Computed values

PtCuAl (P-3m1, no. 164), point defect Pd(Pt), 1 in 12 by PBEsol -> N(E) within ~0.4 eV of EF 0.345 states/eV per atom
Y3ScO6 (R-3, no. 148), point defect Ni(Sc) (site 1 of 2), 1 in 4 by r2SCAN (remark: doubtful) -> net magnetic moment of the simulation cell (spin only) 3 μ_B, maximum spin magnetic moment on a single atom 2.061 μ_B
ordered Ga0.2Al0.8N (Imm2, no. 44) by HSE06 -> a-axis length 5.375 Å, lattice constant b 15.53 Å, unit cell dimension c 3.105 Å, crystallographic density Dx 3.889 g/cm^3, mean NN distance 1.891 Å, mean nearest-neighbour (NN) distance of gallium for a coordination number of 4 1.944 Å
YTe2(100) surface (P4/nmm, no. 129), 19.7 Å film by WC (remark: doubtful: it includes the strain energy of another functional's geometry) -> surface energy γ 0.5 J/m2
VCu2, slab model of the (101) surface, about 10 Å thick ({331} on the underlying cubic axes), with Ag for the outermost Cu by PBEsol -> magnetic moment 0.1 μB/atom
CuBC4N4 (P-43m, no. 215), point defect Al(N), 1 in 16 by DD-r2SCANH -> theoretical largest eigenvalue gap in the neighborhood of the Fermi level 4.165 eV, theoretical HOMO-LUMO gap 4.165 eV, net magnetic moment of the simulation cell (spin only) 2 μ_B, maximum spin magnetic moment on a single atom 0.819 μ_B
RbUAuSe3(110) surface (Cmcm, no. 63), 7.9 Å film by PBEsol -> surface energy γ 0.5 J/m2
WMoSe4 (P-6m2), Nb substituting for W, 1 in 4 by HSE06 (remark: doubtful) -> theoretical largest eigenvalue gap in the neighborhood of the Fermi level 0.789 eV; vs experiment: Mo0.5W0.5Se2 (monolayer, P63/mmc): optical gap 1.65 eV (monolayer, 12 K, photoluminescence)
Rh5PtAl6 (Cmmm, no. 65), neutral point defect V(Rh) (site 3 of 3), 36-atom cell, from the pure elements by r2SCAN -> defect formation enthalpy ΔHf 2.0 eV
RhCu3(100) surface (I4/mmm, no. 139), 3.7 Å film by HSE06 -> E_vac − EF 4.6 eV
ordered MgSe0.75S0.25 (P-43m, no. 215) by PBEsol -> theoretical band gap 2.6 eV
BaCuBiTe3 (P21/m, no. 11) by r2SCAN -> enthalpy of formation -0.8 eV/atom
BaGa (R-3m, no. 166), neutral point defect Ga(i), 28-atom cell, Ba-rich by MACE-MPA-0+D3(BJ) (machine-learned potential) -> defect formation enthalpy ΔHf 0.8 eV
Gd2Mo3O12 (P-421m, no. 113), point defect S(O) (site 3 of 4), 1 in 24 by PBEsol -> substitution energy E_sub 2.8 eV
Cd5ZnS3Te3 (Cm, no. 8), point defect In(Cd) (site 2 of 5), 1 in 15 by LDA -> theoretical largest eigenvalue gap in the neighborhood of the Fermi level 0.311 eV, theoretical HOMO-LUMO gap 0.000 eV
Ca2Ni(001) surface (Cmcm, no. 63), 6.0 Å film by PBEsol -> N(E) within ~0.2 eV of EF 0.667 states/eV per atom
TaVMoC2(11-20) surface (R3m, no. 160), 6.0 Å film by PBEsol -> E_vac − EF 4.0 eV
ZrIn3(100) surface (I4/mmm, no. 139), 6.3 Å film by MS-B86bl (remark: doubtful: it includes the strain energy of another functional's geometry) -> surface energy γ 1.2 J/m2
IrCo4Al5 (P4/mmm), (110) surface, 4.1 Å film by r2SCAN -> N(E) within ~0.2 eV of EF 0.965 states/eV per atom
ordered MoSe1.5Te0.5 (Pm, no. 6), two-dimensional structure, 1 layer by HSE06+D3(BJ) (remark: doubtful) -> ionization energy 5.5 eV
Zn3S2Te(010) surface (Imm2, no. 44), 11.9 Å film by MS1 -> ionization energy 5.1 eV
Li6Ta6O17N (P1, no. 1) by PBE0 -> theoretical HOMO-LUMO gap 3.188 eV, maximum spin magnetic moment on a single atom 0.536 μ_B
InAlSe2 (P-1), (010) surface, 20.2 Å film by PET-MAD-S 1.6 (machine-learned potential) -> surface energy γ 0.2 J/m2
In3GaSb4 (I-42m), neutral Ga vacancy, 40-atom cell, from the pure elements by r2SCAN (remark: doubtful) -> defect formation enthalpy ΔHf 2.4 eV
Na2Li2HfO4 (C2/m, no. 12), neutral point defect V(O) (4-fold site), 27-atom cell by evGW0@PBEsol -> theoretical largest eigenvalue gap in the neighborhood of the Fermi level 2.898 eV, theoretical HOMO-LUMO gap 1.886 eV
BaHg2(110) surface (Imma, no. 74), 10.8 Å film by r2SCAN -> surface energy γ 0.6 J/m2
SrSbO2Cl (Cmcm, no. 63) by LDA -> theoretical largest eigenvalue gap in the neighborhood of the Fermi level 3.032 eV, theoretical HOMO-LUMO gap 3.032 eV
NbSi (P213, no. 198), point defect Ta(Nb), 1 in 16 by HSE06 -> N(E) within ~0.4 eV of EF 0.322 states/eV per atom
scheelite-type YVO4, point defect In(V), 1 in 4 by HSE06 (remark: doubtful: it includes the strain energy of another functional's geometry) -> substitution energy E_sub 8.2 eV
MgZrRh (Pnma), (001) surface, 12.2 Å film by PBEsol -> surface energy γ 2.0 J/m2
Ag2SiAs2 (I-42d, no. 122) by HSE06 -> theoretical band gap 0.6 eV
TaCrGaC (P-3m1, no. 164) by PBEsol+DMFT -> maximum long-time d-shell magnetic moment in the paramagnetic phase 0.411 μ_B, largest instantaneous d-shell magnetic moment 1.987 μ_B, quasiparticle mass renormalisation 1.261